Task: estimate the PW91 result for LuSbO₄ (space group P2₁2₁2) (remark: doubtful: it relaxed to a cell whose proportions differ from the given one's by over 8%; without LO-TO splitting).
Answer: maximum zone-center phonon frequency (no LO-TO splitting) 646 cm-1

Task: estimate the PET-OMAD-S (machine-learned potential) result for WMoO6 (space group P4/nmm) (P4/nmm order with 100% unlike pairs).
Answer: volume 13.9 Å³/atom

Task: estimate the MACE-MPA-0 (machine-learned potential) result for Na2TaBiO6 (space group P4/mmm) (+1% uniaxial strain along [100]).
Answer: strain energy 1.225 meV per atom and uniaxial stress (tension positive) 2.818 GPa

Q: What does PET-OMat-S (machine-learned potential) give for CdHgTe2 (space group R3m) (-1.5% uniaxial strain along [1-100])?
A: The volume is 36.5 Å³/atom.

Q: What does PBE+U give for Gd₂InGe₂ (space group P4/mbm)?
A: The volume is 23.8 Å³/atom.
Experimentally, it has a volume of 22.78 Å³/atom (120 K, diffraction).

Task: estimate the r2SCAN result for Ti₄AlC₂As (space group P6̄m2) (+3% axial strain along [11̄00] at fixed cross-section).
Answer: near-Fermi-level density of states (DOS, window half-width ≈ 0.2 eV) 0.515 states/eV per atom, strain energy 8.815 meV per atom and uniaxial stress (tension positive) 7.272 GPa

Q: What does MACE-MPA-0 (machine-learned potential) give for Sc₃GaO₆ (space group R32) (R32 site ordering, fraction of unlike pairs = 38%)?
A: The ΔHf is -3.23 eV/atom.

Task: estimate the PBE result for LaBiAl₂O₆ (space group I4̄2m) (remark: doubtful: it includes the strain energy of another functional's geometry).
Answer: ΔHf -2.57 eV/atom

Q: What does GFN1-xTB (tight binding) give for In2GaAl3P6 (space group P-4m2) (-2% biaxial strain in the (110) plane)?
A: The volume is 22.6 Å³/atom.

Task: estimate the LDA result for Ac₂ZnGe (space group Fm3̄m).
Answer: near-Fermi-level density of states (DOS, window half-width ≈ 0.2 eV) 0.877 states/eV per atom and ⟨vF⟩ 3.775 10⁵ m/s

Q: What does PBE give for PbCaTi2O6 (space group P4/mmm)?
A: The volume is 12.1 Å³/atom.

Q: What does HSEsol give for a 2D sheet of Sc₂Sb₄Te₉?
A: The calculated Eg is 1.17 eV.